| Formula | Space group | Method | Remark | Formation energy [eV/atom] | measured |
|---|---|---|---|---|---|
| hexagonal ScAsSe₂Te₂ | P6̄m2, hexagonal | rev-vdW-DF2 | - | -0.51 | - |
| Nb3AlC2 | P63/mmc | RPBE | doubtful: it includes the strain energy of another functional's geometry | -0.61 | - |
| hexagonal InScAsI | P6̄m2, hexagonal | PET-OMat-S (machine-learned potential) | doubtful: it includes the strain energy of another functional's geometry | -0.60 | - |
| cubic ThRh₃ | Pm3̄m, cubic | DFT-LDA | - | -0.69 | formation enthalpy -241 kJ/mol (high-temperature direct synthesis calorimetry) |
| tetragonal LaBiAl₂O₆ | P4/nbm, tetragonal | DFT-LDA | - | -3.14 | - |
| trigonal Ga₄TeSeS₂ | P3m1, trigonal | PET-OMAD-S+D3(BJ) (machine-learned potential) | - | -0.52 | - |
| ReTe2 | Pa-3 | DFT-LDA | doubtful: it includes the strain energy of another functional's geometry | 0.20 | - |
| trigonal Cd₆S₃Te₂Se | P31m, trigonal | DFT (PBEsol) | doubtful: it includes the strain energy of another functional's geometry | -0.48 | - |